DFT results

With DFT (PBEsol), we obtain for NiCuZn2 in Pmmm a mean density of states in a window of roughly ±0.2 eV centred on EF of 0.398 states/eV per atom, a ⟨vF⟩ of 6.674 10⁵ m/s, a Hill-averaged shear modulus GH of 52.31 GPa, an isotropic Young's modulus in the Voigt–Reuss–Hill (VRH) scheme of 140.9 GPa, a polycrystalline Poisson's ratio ν (Hill average) of 0.347 and an aggregate compressional wave velocity VP of 5.024 km/s.

With PET-OMAD-S (machine-learned potential), we obtain for the neutral Zn self-interstitial (Zn_{i}) in CdZnSSe in Cm (36-atom simulation cell, with respect to the elemental phases) an E_f of 1.87 eV.

With DFT (PBEsol), we obtain for TiCrO4 in Cmmm a total magnetic moment per atom of 0.33 μB/atom.

Calculations on the (11-20) surface of Li2HfF6 in P-31m (7.5 Å film) with DFT (PBE) yield a computed band gap Eg of 4.52 eV.

Calculations on N on the O site (N_{O}) (3-fold site) in Rb2Al2As2O7 in Imm2 (14.3% N-doped) with r2SCAN meta-GGA yield a net spin magnetic moment per cell of 1 Bohr magnetons.

With MACE-MPA-0 (machine-learned potential), we obtain for InGa2Al3P6 in P31m an incompressibility of 86 GPa.

Calculations on As on the Se site (As_{Se}) in ordered GaSe0.5S0.5 in P-6m2 (sublattice concentration 1/8) with optB88-vdW (remark: doubtful: it includes the strain energy of another functional's geometry) yield a substitution energy E_sub of 1.58 eV.

Calculations on a (110)-oriented surface of MnFe2Co in P4mm (slab thickness = 3.9 Å) with DFT (PBEsol) yield a mean density of states in a window of roughly ±0.2 eV centred on EF of 1.220 states/eV per atom, a degree of spin polarisation around EF of -39.71 % and a maximum atom-resolved spin moment of 3.369 Bohr magnetons.

Calculations on a (100) film of SrZnPF (about 8 Å thick) with HSE06@PBE yield a computed band gap Eg of 2.00 eV.

With r2SCAN meta-GGA, we obtain for HfTiGeSi3 in C2 a unit-cell edge length a of 4.967 Å, a b-axis length of 8.526 Å, a unit-cell parameter c of 5.032 Å, a density ρ of 6.854 g/cc, a mean nearest-neighbour distance of 2.601 Å and an angle between the a and c axes of the conventional cell of 119.4 degrees.

Calculations on a neutral Sn-on-Ge antisite (site 2 of 3) in SnGe7 in I-42m (32-atom cell) with DFT (PBE) yield an average nearest-neighbor outward relaxation at the defect site of 0.117 Å and a maximum atomic displacement in the host lattice of 0.124 Å.

Calculations on a (001)-oriented surface of rutile magnesium fluoride (slab thickness = 6.2 Å) with DFT (PBE) yield a mean nearest-neighbour distance of 1.913 Å, a separation of the film's two opposite outermost atomic planes of 4.756 Å and a minimum atomic pair distance r_min of 1.891 Å.

With PBE+D3(BJ), we obtain for a (100)-oriented surface of rutile germanium dioxide (slab thickness = 4.5 Å) an E_vac − E_CBM of 6.10 eV.

With DFT (PBEsol), we obtain for Zn on the Mg site (Zn_{Mg}) in spinel MgRh2O4 (sublattice concentration 1/4) a unit-cell edge length a of 8.554 Å, a mean distance between the dopant and its 4 nearest neighbours of 2.001 Å and a per-atom volume change ΔV/V0 of -0.311 %.

With DFT (PBEsol), we obtain for Tl2Ga2SeTeS2 in Pma2 an average volume per atom of 25.3 Å³/atom.

With DFT (PBE), we obtain for MgCd2HgSe4 in Pmm2 an E_form of -0.67 eV atom⁻¹.

With DFT-LDA, we obtain for a (110)-oriented surface of α-molybdenum disilicide (slab thickness = 6.8 Å) an electron work function of 4.45 eV. In the lab, MoSi2 (I4/mmm) shows a work function of 4.5 eV (approximate mid-value of reported values).

With rev-vdW-DF2, we obtain for a sheet of FeI2 in P-3m1 (1 layer) (remark: not the ground state) a mean nearest-neighbour distance of 2.803 Å, a thickness d from the bottommost to the topmost atom of 3.245 Å and a unit-cell edge length a of 3.959 Å.

With HSE06+D3(BJ)-ATM, we obtain for ordered Mg0.75Zn0.25O in R-3m a computed minimum direct band gap of 4.926 eV.

With r2SCAN meta-GGA, we obtain for Nb substituting for Ta (site 1 of 3) in TaVN2 in P-6 (16.7% Nb) a mean density of states in a window of roughly ±0.4 eV centred on EF of 0.215 states/eV per atom.

With DFT (PBEsol), we obtain for Cd on the Au site (Cd_{Au}) in Ti6IrAu in Pm-3 (sublattice concentration 1/4) a mean density of states in a window of roughly ±0.4 eV centred on EF of 1.193 states/eV per atom.

With DFT (PBEsol), we obtain for a thin (100)-oriented layer of chromium phosphide (t ≈ 8 Å, outermost P atoms replaced with Sb) (remark: doubtful) a mean nearest-neighbour distance of 2.357 Å, a thickness d from the bottommost to the topmost atom of 8.341 Å and a nearest-neighbour separation between a substitutional atom and the host film of 2.719 Å.

Calculations on Mn2Au5 in C2/m with DFT (PBEsol) yield an average volume per atom of 16.4 Å³/atom. In experiments on it, the volume is 16.67 Å³/atom (diffraction).

With DFT (PBE), we obtain for the (010) surface of TaNb5P6 in Imm2 (5.0 Å film) a mean nearest-neighbour distance of 2.458 Å, a separation of the film's two opposite outermost atomic planes of 3.351 Å and a minimum atomic pair distance r_min of 2.389 Å.